Simulation summary

* γ-lanthanum: DFT-PBEsol V/N 35.0 Å3/atom; vs experiment: La (Fm-3m): volume = 37.03 Å³/atom (diffraction)
* Zn$_3$SeTe$_2$ (space group P3m1), -1% (0001) biaxial strain: DFT-PBEsol V/N 25.7 Å3/atom
* titanium dioxide (space group P3$_2$21): RPBE V/N 20.6 Å3/atom; vs experiment: TiO2 (P42/mnm): volume = 10.39 Å³/atom (diffraction)
* ScTaFe$_3$Pt$_3$ (space group P$\bar{4}$m2), +2% (001) biaxial strain: PET-OMat-S (machine-learned potential) V/N 14.9 Å3/atom
* ordered InGa$_{0.5}$Al$_{0.5}$S$_3$ (space group R3): SevenNet-l3i5 (machine-learned potential) V/N 20.5 Å3/atom
* AuGaTe$_2$ (space group P4/nmm), +3% (001) biaxial strain: MACE-MPA-0 (machine-learned potential) V/N 26.4 Å3/atom
* Pb2ZrTiO6 (space group Pmm2), -0.5% biaxial strain in the (001) plane: DFT (r2SCAN) V/N 13.8 Å3/atom
* Sr$_2$PbZrO$_6$ (space group Fm$\bar{3}$m), 5 GPa: DFT (r2SCAN) V/N 14.2 Å3/atom
* 15R-silicon carbide (space group R3m), +1.2% (0001) biaxial strain: GFN1-xTB (tight binding) V/N 11.5 Å3/atom; vs experiment: unstrained SiC (P3m1): volume = 10.33 Å³/atom (diffraction)
* thortveitite-type magnesium pyroarsenate: DFT (r2SCAN) V/N 11.8 Å3/atom; vs experiment: volume = 11.77 Å³/atom (diffraction)
* SbTaCl8 (space group Cmmm), at 1 GPa: PET-OMat-S+D3(BJ) (machine-learned potential) V/N 25.6 Å3/atom
* NaAgCl2 (space group P4/mmm), +1.6% biaxial strain in the (110) plane: DFT-PBEsol V/N 21.2 Å3/atom
* La$_3$Tl (space group Pm$\bar{3}$m), +2.4% (001) biaxial strain: DFT (r2SCAN) V/N 33.2 Å3/atom; vs experiment: unstrained La3Tl (Pm-3m): volume = 32.39 Å³/atom (diffraction)
* ordered Ta$_{0.25}$Nb$_{0.75}$Bi (space group Pmm2), 3 GPa: PET-MAD-S 1.6+D3(BJ) (machine-learned potential) V/N 22.1 Å3/atom
* AlBBi2 (space group R3m), at 3 GPa: DFT-PBE V/N 26.3 Å3/atom
* L12 Pt$_3$Sn (space group Pm$\bar{3}$m), 7.5 GPa: DFT (r2SCAN) V/N 15.9 Å3/atom; vs experiment: Pt3Sn (Pm-3m) at ambient pressure: volume = 16.00 Å³/atom (diffraction)
* Ga$_5$BAs$_6$ (space group Pmm2): GFN1-xTB (tight binding) V/N 22.0 Å3/atom
* In2AlP2As (space group P3m1): DFT-PBEsol V/N 24.5 Å3/atom
* Mg$_3$MnO$_4$ (space group Pm$\bar{3}$m), -2% (001) biaxial strain: rigid-ion Morse (force field) V/N 9.6 Å3/atom
* NbMoIrAg (space group Pmm2): PET-OMat-S (machine-learned potential) V/N 16.2 Å3/atom
* W2SSe3 (space group P3m1), +1.5% biaxial strain in the (0001) plane: DFT (LDA) V/N 19.3 Å3/atom
* MnCoP (space group P-62m), +1.2% biaxial strain in the (0001) plane: DFT-PBE V/N 11.5 Å3/atom; vs experiment: unstrained MnCoP (Pnma): volume = 11.68 Å³/atom (diffraction)
* tungsten: DFT-PBE V/N 16.1 Å3/atom; vs experiment: volume = 15.85 Å³/atom (diffraction)
* Hf$_4$Ta$_2$CN$_5$ (space group P$\bar{3}$m1): DFT-PBEsol V/N 11.1 Å3/atom